Computed values

| compound | space group | system | functional | remark | result | measured |
|---|---|---|---|---|---|---|
| BiTlF6 | R-3 | - | SCAN | - | calculated largest energy gap near the Fermi level 2.922 eV; calculated occupied-unoccupied gap 2.922 eV | - |
| TlAlI4 | P21/c | neutral He interstitial, 24-atom cell | DD-r²SCANH | - | calculated largest energy gap near the Fermi level 5.468 eV; calculated occupied-unoccupied gap 5.468 eV | - |
| Ga2S2Te | I41md | Br_Te, 1 out of 6 | DFT-HSE06 | - | calculated largest energy gap near the Fermi level 1.584 eV; calculated occupied-unoccupied gap 0.438 eV; net magnetic moment of the simulation cell (spin only) 1 μB; maximum local spin moment 0.139 μB | - |
| In2GaP2As | Cm | neutral In_Ga (next to 1 As and 3 P), 36-atom supercell | RS-DDH | - | calculated largest energy gap near the Fermi level 1.127 eV; calculated occupied-unoccupied gap 1.127 eV | - |
| Li2NiO3 | C2/m | Co_Ni, 1 out of 12 | DFT-HSE06 | - | calculated largest energy gap near the Fermi level 2.878 eV; calculated occupied-unoccupied gap 2.878 eV; net magnetic moment of the simulation cell (spin only) 1 μB; maximum local spin moment 0.984 μB | - |
| SrPdPt2O6 | Cmmm | Ni substituting for Pd, 1 in 4 | DFT-HSE06 | - | calculated largest energy gap near the Fermi level 1.599 eV; calculated occupied-unoccupied gap 1.599 eV | - |
| chalcopyrite AIS | I-42d | Na_Ag, 25% Na-doped | r²SCAN+rVV10 | - | calculated largest energy gap near the Fermi level 1.072 eV; calculated occupied-unoccupied gap 1.072 eV | undoped AgInS2 (tetragonal chalcopyrite, I-42d): band gap = 1.87 eV |
| PbBi2SnO6 | R-3 | neutral Sn_Bi, 40-atom supercell | DFT-HSE06 | doubtful: the cells may differ in a second way, such as a distortion that only some of them made, so their differences needn't come from the stated change | calculated largest energy gap near the Fermi level 3.036 eV | - |
| La3CuSiS7 | P63 | Bi_S (site 2 of 3), 1 out of 14 | DFT-HSE06 | - | calculated largest energy gap near the Fermi level 0.864 eV; calculated occupied-unoccupied gap 0.366 eV; net magnetic moment of the simulation cell (spin only) 1 μB; maximum local spin moment 0.314 μB | - |
| Mg2Zn3SSe4 | R3m | neutral V_Mg (site 2 of 2), 40-atom supercell | DFT-r2SCAN | - | calculated largest energy gap near the Fermi level 1.757 eV; calculated occupied-unoccupied gap 0.000 eV | - |
| Cs2PbGeBr6 | I4/mmm | Cl_Br, 1 out of 18 | Hartree-Fock | doubtful: the cells may differ in a second way, such as a distortion that only some of them made, so their differences needn't come from the stated change | calculated largest energy gap near the Fermi level 8.022 eV; calculated occupied-unoccupied gap 8.022 eV | - |
| chalcostibite copper antimony disulfide | - | - | DFT-HSE06 | - | calculated largest energy gap near the Fermi level 1.575 eV; calculated occupied-unoccupied gap 1.575 eV | band gap = 1.5 eV (approximate) |
| MnBiAsO5 | P-1 | Al_Mn, 1 out of 4 | r²SCAN+rVV10 | doubtful: the moment doesn't fit the electron count, so bands are partly filled on this k-mesh | calculated largest energy gap near the Fermi level 1.594 eV; calculated occupied-unoccupied gap 0.000 eV | - |
| KMg4Sb3 | P4/mmm | Ag substituting for Mg, 1 in 16 | DD-r²SCANH | - | calculated largest energy gap near the Fermi level 0.757 eV; maximum local spin moment 0.267 μB | - |
| Ca3Co2O6 | R-3c | - | DFT-HSE06 | doubtful | calculated largest energy gap near the Fermi level 2.199 eV | Ca3Co2O6 (R-3c): band gap = 1.35 eV (film, UV-visible absorption) |
| YZn3N3 | P63/mmc | Si substituting for N (6-fold site), 4.17% Si | r²SCAN+D3(BJ)-ATM | - | calculated largest energy gap near the Fermi level 0.429 eV; calculated occupied-unoccupied gap 0.000 eV | - |
| Al2CS | I-42d | As_S, 1 out of 10 | DFT-HSE06 | - | calculated largest energy gap near the Fermi level 1.309 eV; calculated occupied-unoccupied gap 0.593 eV; net magnetic moment of the simulation cell (spin only) 1 μB; maximum local spin moment 0.320 μB | - |
| orthorhombic copper zinc silicon selenide | - | Cr_Si, 1 out of 4 | DD-PBE0 | doubtful | calculated largest energy gap near the Fermi level 0.625 eV | undoped Cu2ZnSiSe4 (wurtz-stannite, Pmn21): band gap = 2.2 eV (300 K, indirect) |
| fergusonite YNbO4 | C2/c | - | DD-RSH-CAM | - | calculated largest energy gap near the Fermi level 6.619 eV; calculated occupied-unoccupied gap 6.619 eV | band gap = 4.55 eV (monoclinic fergusonite, powder, UV-vis diffuse reflectance) |
| In5GaP6 | Cm | neutral V_In (site 4 of 5), 36-atom supercell | HISS | doubtful: the moment doesn't fit the electron count, so bands are partly filled on this k-mesh | calculated largest energy gap near the Fermi level 0.570 eV; calculated occupied-unoccupied gap 0.000 eV; net magnetic moment of the simulation cell (spin only) 2 μB; maximum local spin moment 0.522 μB | - |
| rock-salt BaO | Fm-3m | Ce substituting for Ba, 12.5% Ce | DFT-PBEsol | doubtful: the moment doesn't fit the electron count, so bands are partly filled on this k-mesh | calculated largest energy gap near the Fermi level 1.376 eV; calculated occupied-unoccupied gap 0.000 eV | undoped BaO (NaCl structure, Fm-3m): band gap = 3.98 eV (2 K, direct, at X) |
| Ag2ZnSnS3Te | P1 | - | r²SCAN+rVV10 | - | calculated largest energy gap near the Fermi level 0.308 eV; calculated occupied-unoccupied gap 0.308 eV | - |
| MgCd2STe2 | Cm | Sb_Cd (site 3 of 4), 1 out of 12 | HSE06+SOC | - | calculated largest energy gap near the Fermi level 0.694 eV; calculated occupied-unoccupied gap 0.694 eV; net magnetic moment of the simulation cell (spin only) 0.983 μB; maximum local spin moment 0.441 μB; magnitude of the largest atomic orbital magnetic moment 0.034 μB | - |
| chalcopyrite CuAlSe2 | I-42d | As substituting for Cu, 25% As | DFT-HSE06 | - | calculated largest energy gap near the Fermi level 1.373 eV; calculated occupied-unoccupied gap 1.373 eV | undoped CuAlSe2 (chalcopyrite, I-42d): band gap = 2.7 eV (298 K) |
| ScSbSe2Te | - | neutral V_Se (next to 2 Sb and 1 Sc) in a sheet, 30-atom supercell | HSEsol | - | calculated largest energy gap near the Fermi level 0.446 eV; calculated occupied-unoccupied gap 0.446 eV | - |
| YSc3In2N6 | P2/m | - | vdW-DF2 | - | calculated largest energy gap near the Fermi level 0.815 eV; calculated occupied-unoccupied gap 0.815 eV | - |
| MgCd2ZnO4 | P3m1 | neutral Cd_Mg (site 2 of 2), 48-atom supercell | DFT-HSE06 | - | calculated largest energy gap near the Fermi level 1.181 eV; calculated occupied-unoccupied gap 1.181 eV | - |
| WMo3S2Se6 | Pm | neutral V_Se (site 2 of 6), 24-atom supercell | DFT-HSE06 | - | calculated largest energy gap near the Fermi level 0.674 eV; calculated occupied-unoccupied gap 0.674 eV | - |
| Li2H2Zn2C2SeO7 | Pm | dopant pair: middle | DFT-HSE06 | - | calculated largest energy gap near the Fermi level 2.349 eV; calculated occupied-unoccupied gap 2.349 eV; pairwise interaction energy ΔE_int (positive = repulsive) 0.150 eV | - |
| Cs2PbTe2 | C2/c | - | DFT-HSE06 | - | calculated largest energy gap near the Fermi level 2.100 eV; calculated occupied-unoccupied gap 2.100 eV | - |
| ZnBF5 | C2/c | Hg_Zn, 1 out of 4 | revPBE0 | - | calculated largest energy gap near the Fermi level 7.093 eV; calculated occupied-unoccupied gap 7.093 eV | - |
| ZnTiN2 (zinc titanium nitride) | Pna21 | vanadium substituting for titanium, 1 out of 8 | DD-PBE0 | - | calculated largest energy gap near the Fermi level 1.621 eV; calculated occupied-unoccupied gap 1.453 eV; net magnetic moment of the simulation cell (spin only) 1 μB; maximum local spin moment 0.887 μB | - |